rock-salt SnS (Fm-3m, cubic) | DFT (PBE) | volume: 25 Å³/atom [experiment: volume = 24.39 Å³/atom (diffraction)]
Hf2TiMoSi4 (Pm), -1% biaxial strain in the (001) plane | r2SCAN meta-GGA | volume: 15 Å³/atom
ordered GaTe0.5Se0.5 (R3m, rhombohedral), (0001) plane strained biaxially by -0.75% | PBE+D3(BJ) | volume: 27 Å³/atom
tantalum vanadium carbide (TaVC2) (R-3m, rhombohedral) | DFT-LDA | volume: 10 Å³/atom
Ga2In4P3As3 (Cm, monoclinic) | DFT (PBEsol) | volume: 25 Å³/atom
VMnAsP (P3m1, trigonal), under an applied pressure of 1.5 GPa | CHGNet 0.3.0 (machine-learned potential) | volume: 13 Å³/atom
MoAsBr (R3m, rhombohedral), under an applied pressure of 2 GPa | r2SCAN+rVV10 | volume: 20 Å³/atom
LiTlSn2As4 (I-4), at 3 GPa | MACE-MPA-0 (machine-learned potential) | volume: 27 Å³/atom
CoGa3 intermetallic (P4_2/mnm, tetragonal) | PET-OMat-S (machine-learned potential) | volume: 16 Å³/atom [experiment: volume = 15.33 Å³/atom (diffraction)]
indium aluminum nitride (InAl2N3) (Cmc2_1, orthorhombic), (001) plane strained biaxially by +1% | DFT (PBE) | volume: 12 Å³/atom
wurtzite GaN (P63mc), +0.5% biaxial strain in the (0001) plane | PET-OMAD-S (machine-learned potential) | volume: 11 Å³/atom [experiment: unstrained GaN (P63mc): volume = 11.52 Å³/atom (diffraction)]
cobalt vanadium arsenide (CoVAs2) (Pmn2_1, orthorhombic) | MACE-MPA-0 (machine-learned potential) | volume: 15 Å³/atom
tantalum arsenide (TaAs) (I4_1md, tetragonal) | DFT (PBE) | volume: 18 Å³/atom
BaSb2 (P21/m), -1.2% uniaxial strain along [001] | DFT (PBEsol) | volume: 34 Å³/atom
potassium copper vanadium nitride (KCuVN2) (P-4m2, tetragonal) | DFT (PBEsol) | volume: 15 Å³/atom
hafnium zirconium niobium nitride (Hf3ZrNb2N6) (P3m1, trigonal), (0001) plane strained biaxially by -1% | DFT (PBE) | volume: 11 Å³/atom